Calculated properties

crystal & symmetry & system & method & remark & result & experiment \\
\hline
ordered In0.6Al0.4P & I-4m2 & - & r²SCAN & - & volume 24 Å³ per atom & - \\
RuTiK2C6 & Fm-3m & on the lattice of K2TiRuO6 & HSE06 & - & calculated band gap 0.0 eV & - \\
scheelite-type yttrium vanadate & - & - & r²SCAN & - & volume 12 Å³ per atom & YVO4 (I41/amd): volume = 13.28 Å³/atom (diffraction) \\
Ag3Si & Cmmm & - & LDA & - & formation energy 0.1 eV per atom & - \\
WSSe & P-3m1 & -0.8% biaxial strain in the (0001) plane & r2SCAN+D3(BJ) & - & strain normal to the (0001) plane 0.316 % & - \\
B2 IrAl & Pm-3m & +2.25% biaxial strain in the (110) plane & M06-SX & - & calculated band gap 0.0 eV & - \\
Hf4N4SO & Cmmm & - & LDA & doubtful: the cell and its end members may not have kept one structure & energy of mixing from Hf2N2O and Hf2N2S in the I4/mmm structure 65.58 meV/atom & - \\
NbBe2 & P6/mmm & - & LAK & - & volume 12 Å³ per atom & - \\
Sc3YAl2N6 & P-3m1 & - & r²SCAN & - & elastic constant C13 93.32 GPa; elastic constant C33 478.8 GPa; elastic constant C44 139.8 GPa; Poisson's ratio (Hill average) 0.234; longitudinal speed of sound in a polycrystal 9.351 km/s; transverse speed of sound in a polycrystal 5.513 km/s & - \\
SnCuNiMg & F-43m & - & HSE06 & - & bulk modulus 105 GPa & - \\
Ir2BaAs2 & I4/mmm & - & AM05 & - & density of states within about 0.2 eV of the Fermi level 0.548 states/eV per atom & - \\
WVNbTi & F-43m & at 4.5 GPa & MACE-MPA-0 (machine-learned potential) & - & volume 16 Å³ per atom & - \\
SnTl2MgS4 & I-42m & - & rev-vdW-DF2 & - & formation energy -0.8 eV per atom & - \\
Zn4Pd3Ir & P4/mmm & - & r2SCAN+SOC & - & density of states within about 0.2 eV of the Fermi level 0.253 states/eV per atom & - \\
Sr2AgHg & Amm2 & - & TPSS & doubtful: it includes the strain energy of another functional's geometry & formation energy -0.4 eV per atom & - \\
Sc4PdNi2Cu & R-3m & +3% shear strain between [0001] and [1-100] & LDA & - & calculated band gap 0.0 eV & - \\
HfNi6Sn & P-6m2 & - & AM05 & - & volume 12 Å³ per atom & - \\
EuSnSeTe & R-3m & - & PBEsol & doubtful & lattice constant c 42.77 Å & - \\
Al2Ni3PdZr2 & P3m1 & - & MACE-MPA-0 (machine-learned potential) & without LO-TO splitting & highest zone-center phonon frequency 326 cm⁻¹ & - \\
wurtzite GaN & P63mc & - & PBEsol & - & mean lattice thermal conductivity at 300 K 225.2 W/(m K); lattice thermal conductivity across the c axis at 300 K 226.6 W/(m K); lattice thermal conductivity along the c axis at 300 K 222.4 W/(m K); mean lattice thermal conductivity at 300 K with a single isotope of each element 304.8 W/(m K) & thermal conductivity = 230 W/(m K) (295 K), thermal conductivity = 2 W/(cm K) (single crystal, 1e+18 carriers per cm³, in the basal plane, 298 K, n-type, laser flash), thermal conductivity = 2 W/(cm K) (single crystal, 1e+18 carriers per cm³, along c, 298 K, n-type, laser flash) \\
Sn2Rh & I4/mcm & +1% biaxial strain in the (110) plane & r²SCAN & - & lattice constant a 6.441 Å; lattice constant c 5.766 Å; density 9.450 g/cm³; mean distance to the nearest neighbour 2.806 Å; shortest distance from Rh to its first shell of neighbours 2.797 Å; longest distance from Rh to its first shell of neighbours 2.883 Å & unstrained Sn2Rh (CoGe2 type): density = 9.39 g/cm³ (low-temperature form); unstrained Sn2Rh (CuAl2 type, I4/mcm): a = 6.411, c = 5.654 Å \\
AlGeO3 & P-31m & - & LAK & - & mean electron effective mass 0.44 electron masses & - \\
IrRh2Sb & I4/mmm & on the lattice of Rh2CoSb & LDA & - & calculated band gap 0.0 eV & - \\
ScAlO3 & R3c & - & LDA & - & hole mass (harmonic mean over directions) 1.110 m_e & - \\